1. 3C-SiC in F-43m, Pt on Si's site, charge +2, no free-carrier scattering, 1e20 defects/cm³: PBEsol (partly with r2SCAN force constants) + T-matrix and Boltzmann transport (remark: the same calculation in r2SCAN missed its lab check on dopants that give free carriers; the defect's scattering is probably a little low; from a small supercell, whose images affect the defect strongly) lattice thermal conductivity (LTC) at T = 200 K 187 W/m·K, lattice thermal conductivity (LTC) at T = 400 K 132 W/m·K, lattice thermal conductivity (LTC) at T = 600 K 101 W/m·K
2. α-Al2O3 in R-3c, bismuth substitutional on aluminum, uncharged defects at 1E20/cm3, mean over crystal directions: r2SCAN + T-matrix and Boltzmann transport (remark: this method missed its lab check; may not be converged in the phonon mesh) lattice thermal conductivity (LTC) at T = 200 K 35.3 W/m·K, lattice thermal conductivity (LTC) at T = 400 K 19.1 W/m·K, lattice thermal conductivity (LTC) at T = 600 K 13.6 W/m·K
3. ZnInGaO4 in R3m, Sn on In's site, ordered model, charge +1, no free-carrier scattering, 1e20 defects/cm³, averaged over directions: r2SCAN + T-matrix and Boltzmann transport (remark: this method missed its lab check on dopants that give free carriers; the defect's scattering is probably a little low; the real, disordered material conducts heat much less well) lattice thermal conductivity (LTC) at T = 200 K 41.8 W/m·K, lattice thermal conductivity (LTC) at T = 400 K 16.9 W/m·K, lattice thermal conductivity (LTC) at T = 600 K 10.7 W/m·K
4. wurtzite GaN, directionally averaged: PBEsol (partly with r2SCAN force constants) + Boltzmann transport (3- and 4-phonon and isotope scattering) (remark: only informally compared with measurements) lattice thermal conductivity (LTC) at T = 200 K 376 W/m·K, lattice thermal conductivity (LTC) at T = 300 K 224 W/m·K, lattice thermal conductivity (LTC) at T = 400 K 159 W/m·K, lattice thermal conductivity (LTC) at T = 600 K 98.0 W/m·K; vs lab value: thermal conductivity = 210 W/(m K) (300 K)